Computed values

At the r²SCAN+rVV10 level, ZnAlSbTe (Pmm2, orthorhombic) shows a V/N of 29 Å3/atom. At the r2SCAN level, Sr3Ag3In8 (Immm, orthorhombic) shows a V/N of 26 Å3/atom. According to r2SCAN, In12RuV3O28 (Imm2) has a V/N of 12 Å3/atom. At the r2SCAN level, CdBe26Se27 (F-43m) (no spin) shows a V/N of 18 Å3/atom. According to r2SCAN, defect chalcopyrite cadmium gallium selenide has a V/N of 26 Å3/atom. Experimentally, it has a volume of 25.28 Å³/atom (diffraction). At the r2SCAN level, HgZnAsBr (Pmma, orthorhombic) shows a V/N of 28 Å3/atom. At the HSE06 level, CdAlBiTe (R3m, rhombohedral) shows a V/N of 33 Å3/atom. At the r²SCAN+rVV10 level, USnTe4 (P2/m, monoclinic) shows a V/N of 35 Å3/atom. At the r2SCAN level, LaTa2Ir2 (I4/mmm) shows a V/N of 21 Å3/atom. At the vdW-DF3-opt2 level, Ti2CCl2 (P-3m1) shows a V/N of 15 Å3/atom. According to r2SCAN, LaAu11Zn (C2/m) has a V/N of 19 Å3/atom. According to HSE06+D3, ZnGaAsS (R3m, rhombohedral) has a V/N of 21 Å3/atom. At the HSE06 level, bismuth scandate (R3c, rhombohedral) shows a V/N of 14 Å3/atom. Experiment gives BiScO3 (C2) a volume of 13.73 Å³/atom (diffraction). At the r2SCAN level, ZnSc6S4 (C2/m, monoclinic) shows a V/N of 19 Å3/atom. According to HSE06, bismuth selenite (P2_1/c, monoclinic) has a V/N of 16 Å3/atom. As measured, it has a volume of 15.25 Å³/atom (293 K, diffraction). At the r2SCAN level, Zr3N2 (C2/m, monoclinic) shows a V/N of 15 Å3/atom.